First-principles data

Task: estimate the rVV10 result for BaNi2PAs in P4mm (ferromagnetic) (remark: doubtful: it includes the strain energy of another functional's geometry).
Answer: formation energy -0.60 eV per atom

Q: What does GGA-PBE give for PbGe2SiO8 in C2 (+1% axial strain along [100] at fixed cross-section)?
A: The mean electron effective mass is 0.69 electron masses.

Q: What does PET-OMat-S (machine-learned potential) give for NiFeO3 in R32?
A: The shear modulus (Hill average) is 54.12 GPa, the Young's modulus (Hill average) is 146.5 GPa, the elastic constant C11 is 254.7 GPa, the elastic constant C12 is 137.9 GPa, the elastic constant C13 is 117.3 GPa and the elastic constant C33 is 246.1 GPa.

In the lab, CuAl (C2/m) shows a band gap of 0 eV (metallic, no gap).
Q: What does r2SCAN meta-GGA give for CuAl in P-6m2?
A: The computed band gap is 0.00 eV.

In the lab, Si3N4 (P63/m) shows a volume of 10.39 Å³/atom (200 K, diffraction).
Task: estimate the GGA-PBE result for β-Si3N4 (P63/m before relaxation).
Answer: volume 10.7 Å³ per atom

Q: What does PET-OMat-S (machine-learned potential) give for Hf2Zr2N3 in R3m?
A: The lowest optical phonon at the zone centre (negative if imaginary) is 64.99 cm⁻¹.

Q: What does r2SCAN meta-GGA give for Co4NiSi10 in C2/m (-2.4% [010] uniaxial strain)?
A: The volume is 12.5 Å³ per atom.

As measured, unstrained La2WO6 (Pmn21) has a volume of 15.04 Å³/atom (298 K, diffraction).
Task: estimate the GGA-PBE result for La2WO6 in I-42m (-1% biaxial strain in the (001) plane).
Answer: volume 16.7 Å³ per atom